First-principles data

NiCuSr2N2 (space group Pmmm) / DFT-r2SCAN / bulk modulus 97 GPa
Ti10Sn3Sb3 (space group P-62m) / r2SCAN+DMFT at 600 K with a fixed double counting / smaller of the magnetic-ion shares of the valence and conduction band edge states in DMFT, taken as 0 when no gap exists or a wide band sets it 0.00 %
PbCa2O4 (space group Pbam) / derived from DFT (r2SCAN) / r²SCAN bandgap before the G₀W₀ correction 1.96 eV
V3TiO9 (space group P21) / r2SCAN+U (remark: the magnetic order is undecided) / maximum local magnetic moment 0.71 μB / J_s 0.074 T / lowest energy among non-FM spin configurations, referenced to FM 0.0 meV per magnetic atom
NaCs2Sb (space group Cmcm) / r2SCAN+rVV10 / net spin moment 0.00 μB/atom
CeCsS2 (space group R-3m) / r2SCAN+rVV10 / bulk modulus 42 GPa
Zn2La4O (space group I4/mmm) / the RPA on the bulk modulus (on r2SCAN's orbitals) / B_0 (RPA) 61 GPa
Cr2MoV8(40-3) (space group C2/m) / DFT-r2SCAN / WF 4.70 eV
β-FeB / DFT-r2SCAN / bulk modulus 237 GPa; vs lab value: bulk modulus 248 GPa (powder, X-ray diffraction in a diamond anvil cell to 24 GPa)
Hg2Zn2TeS3 (space group C2) / r2SCAN+rVV10 / theoretical minimum vertical gap between the valence and conduction bands 0.72 eV
Ti3SiC (space group Cmcm) / DFT-r2SCAN / shear elastic modulus 114 GPa / tensile modulus 281 GPa
InCs6As3 (space group P21/m) / r2SCAN+rVV10 / bulk modulus 18 GPa
FeRh10B3 (space group Fm-3m) / DFT-r2SCAN / theoretical electronic band gap 0.00 eV
MgNiGe (space group Pnma), (112) surface, no spin / DFT-r2SCAN / WF 4.19 eV
IrSr2O4 (space group I4/mmm) / DFT-r2SCAN / ρ 7.39 g/cm³ / energy above the lowest-energy combination of other phases 26 meV/atom / E_coh per atom 5.33 eV/atom / Fermi-level density of states 0.30 per eV per atom
Ga4Pt6Ca(11-21) (space group P-6m2) / DFT-r2SCAN / E_surf 1.41 J/m²